Calculated properties

| formula | space group | functional | remark | result | expt. |
|---|---|---|---|---|---|
| Au2Te4ThTl2 | C2/m, monoclinic | r2SCAN+rVV10 | - | density 9.40 g/cm³; energy above competing phases 15 meV/atom; cohesive energy 3.81 eV/atom | - |
| B2 MgTl | Pm-3m, cubic | r²SCAN | - | density 7.93 g/cm³; energy above competing phases 12 meV/atom; cohesive energy 1.93 eV/atom; states at Fermi level 0.34 per eV per atom | - |
| Pd5Ga3 | Cmmm | a learned potential, quasi-harmonic to first order, on a structure that the potential relaxed and DFT didn't | - | mean linear thermal expansion at 300 K by a learned potential 14.3 10⁻⁶/K; mean Grüneisen parameter at 300 K by a learned potential 2.63; thermal pressure coefficient at 300 K by a learned potential 7.26 MPa/K; thermal expansion along a at 300 K by a learned potential 21.0 10⁻⁶/K; thermal expansion along b at 300 K by a learned potential 6.1 10⁻⁶/K; thermal expansion along c at 300 K by a learned potential 15.9 10⁻⁶/K | - |
| MgTi2N3 | Immm | r²SCAN | - | volume 10 Å³/atom | - |
| InLa2Th | P4/mmm, tetragonal | r2SCAN+rVV10 | - | density 8.35 g/cm³; energy above competing phases 77 meV/atom; cohesive energy 4.66 eV/atom; states at Fermi level 1.34 per eV per atom | - |
| Tl2Pd5Se6 | P-3m1 | GGA-PBEsol | - | energy of formation -0.4 eV/atom | - |
| CoRuZr2 | Fm-3m, cubic | r²SCAN | - | volume 17 Å³/atom | - |
| BiO12Pa3Y2 | Cmmm, orthorhombic | r²SCAN | - | electronic permittivity 5.47; lowest optical vibration at Γ 78 cm⁻¹; highest vibration at Γ, with the longitudinal shift 646 cm⁻¹ | - |
| S3Sb2 | P21/m, monoclinic | r2SCAN+rVV10 | without LO-TO splitting | top optical phonon 350 cm-1 | - |
| BaO6V2 | C2/m, monoclinic | r2SCAN+rVV10 | - | density 4.91 g/cm³; energy above competing phases 45 meV/atom; cohesive energy 6.07 eV/atom | - |
| BiIO2Sr | Cmcm, orthorhombic | r²SCAN | - | density 6.48 g/cm³; energy above competing phases -95 meV/atom; cohesive energy 4.22 eV/atom | - |
| GaNbO4 | C2/m, monoclinic | HSE | - | calculated band gap 5.1 eV | - |
| A15 Nb3Sn | - | GGA-PBEsol | - | calculated band gap 0.0 eV | band gap 0 eV (A15, a metal, no gap) |
| Cl2Cu2KSr2 | P-6m2, hexagonal | r²SCAN | - | density 3.59 g/cm³; energy above competing phases 22 meV/atom; cohesive energy 3.39 eV/atom; states at Fermi level 0.32 per eV per atom | - |
| TlCaBr3 | Cmcm | HSE | - | calculated band gap 4.6 eV | - |
| BaSe3Ti | Cmc21, orthorhombic | HSE06 with spin-orbit coupling | - | calculated band gap 0.1 eV | BaSe3Ti (P31c): band gap 0.2 eV (lowest absorption edge in polarised infrared transmission) |
| Cl3Sn | C2, monoclinic | r2SCAN+rVV10 | - | energy of formation -1.2 eV/atom | - |
| H2InYYb | I4mm, tetragonal | r²SCAN | - | net moment 0.0 μB/atom | - |
| BrH phase III | - | r²SCAN | - | net moment 0.0 μB/atom | - |
| Bi3Lu3Zr2 | P63/mcm, hexagonal | GGA-PBE | - | net moment 0.0 μB/atom | - |
| MgNaO4P | I-4, tetragonal | r2SCAN+rVV10 | - | energy of formation -2.6 eV/atom | - |
| Cs2AuCl | P4/mmm | r2SCAN+rVV10 | - | volume 36 Å³/atom | - |
| NaCl-type LaP | - | r2SCAN+rVV10 | - | volume 28 Å³/atom | volume 27.34 Å³/atom (diffraction) |
| As2Ba2Cd | Cmc21, orthorhombic | HSE | - | calculated band gap 1.1 eV | - |